According to HSE, trigonal Bi2Cs3Br9 (-3% biaxial strain in the (0001) plane) has a computed E_g of 3.4 eV. As measured, unstrained Bi2Cs3Br9 (layered vacancy-ordered perovskite, P-3m1) has an optical gap of 2.46 eV (powder, UV-vis reflectance). According to HSEsol, Rb2Cu2HfS4 in C222 (+3% uniaxial strain along [001]) (remark: doubtful: the k-points may have missed a band edge, or a crossing of bands) has a computed E_g of 3.2 eV. According to DD-r2SCANH, monoclinic BiSrBS4 in C2/m has a computed E_g of 2.9 eV. At the DD-r2SCANH level, MoSTe in Cm (+3% uniaxial strain along [010]) shows a computed E_g of 1.0 eV.